{"formula": "Au3Ti2Ca", "sg": "P4/mmm", "xc": "HSE06", "computed band gap [eV]": 0.00}
{"formula": "Y2Cu2GeSn", "sg": "P-6m2", "case": "with the lattice vectors of La2Cu2GeSn", "xc": "PBEsol", "computed band gap [eV]": 0.00}
{"formula": "HgNa2Br2I2", "sg": "P1", "xc": "TM", "computed band gap [eV]": 2.59}
{"formula": "CoNb2", "sg": "I4/mmm", "xc": "r2SCAN", "computed band gap [eV]": 0.00}
{"formula": "Zn2Ag2Y", "sg": "I4/mmm", "case": "(110)-plane biaxial strain: +1.2%", "xc": "r²SCAN+D3(BJ)-ATM+SOC", "computed band gap [eV]": 0.00}
{"formula": "Zn3MgS4", "sg": "P-4m2", "xc": "r²SCAN+D3(BJ)", "computed band gap [eV]": 2.95, "experimental value": "Zn0.75Mg0.25S (alloy, P63mc): band gap = 3.95 eV (film, 300 K, optical transmission)"}
{"formula": "ZnHfAl", "sg": "I4mm", "xc": "LDA", "computed band gap [eV]": 0.00}
{"formula": "1T-HfS2", "sg": "P-3m1", "case": "sheared by +1.2% between the [1-100] and [11-20] axes", "xc": "r²SCAN+D3(BJ)", "computed band gap [eV]": 1.34, "experimental value": "unstrained HfS2 (P-3m1): band gap = 2.0 eV (indirect)"}
{"formula": "Zr3Mg", "sg": "I4/mmm", "case": "(001)-plane biaxial strain: -0.75%", "xc": "LDA", "computed band gap [eV]": 0.00}
{"formula": "Cu4As", "sg": "I4/m", "case": "ε_[110] = -2.4%, uniaxial", "xc": "SOGGA11", "computed band gap [eV]": 0.00}
{"formula": "AlZn2AuY4", "sg": "R-3m", "xc": "PBEsol", "computed band gap [eV]": 0.00}
{"formula": "PtPd2", "sg": "P-3m1", "case": "+2% biaxial strain in the (0001) plane", "xc": "PBEsol", "computed band gap [eV]": 0.00}
{"formula": "Ba2MgCd3Ge4", "sg": "C222", "case": "+1% biaxial strain in the (001) plane", "xc": "LAK", "computed band gap [eV]": 0.00}
{"formula": "Cu2AlInW4O16", "sg": "C2", "xc": "HSEsol", "computed band gap [eV]": 2.17}
{"formula": "SiC3O8", "sg": "C2", "xc": "r2SCAN", "computed band gap [eV]": 7.76}
{"formula": "ZnPdRhIn", "sg": "F-43m", "xc": "LDA (VWN)", "computed band gap [eV]": 0.00}
{"formula": "Hg5Se3Te2", "sg": "Imm2", "xc": "PBEsol", "computed band gap [eV]": 0.00}
{"formula": "In2ZnSiN4", "sg": "I-42m", "xc": "GW (G₀W₀@r²SCAN)", "computed band gap [eV]": 2.13}
{"formula": "PdNi2Al", "sg": "P4/mmm", "case": "at 5 GPa", "xc": "HSE12", "remark": "doubtful: the cell isn't fully relaxed", "computed band gap [eV]": 0.00}
{"formula": "rock-salt ScSe", "sg": "Fm-3m", "case": "+1% biaxial strain in the (001) plane", "xc": "HSE06", "computed band gap [eV]": 0.00}
{"formula": "Pb3SiO8", "sg": "Cmmm", "case": "with the lattice vectors of Sn3SiO8", "xc": "r2SCAN", "remark": "doubtful: two programs disagree under PBEsol", "computed band gap [eV]": 0.58}
{"formula": "21R-SiC", "sg": "R3m", "case": "+3.6% uniaxial strain along [1-100]", "xc": "DSH", "computed band gap [eV]": 2.72, "experimental value": "unstrained SiC (21R, R3m): band gap = 2.86 eV (exciton energy gap, at 4.2 or 6 K)"}
{"formula": "Al3NAs2", "sg": "I-4m2", "xc": "GW (G₀W₀@HSE06)", "computed band gap [eV]": 1.35}
{"formula": "HfSc2Te4", "sg": "Cmmm", "case": "(001)-plane biaxial strain: -1%", "xc": "PBEsol", "computed band gap [eV]": 0.00}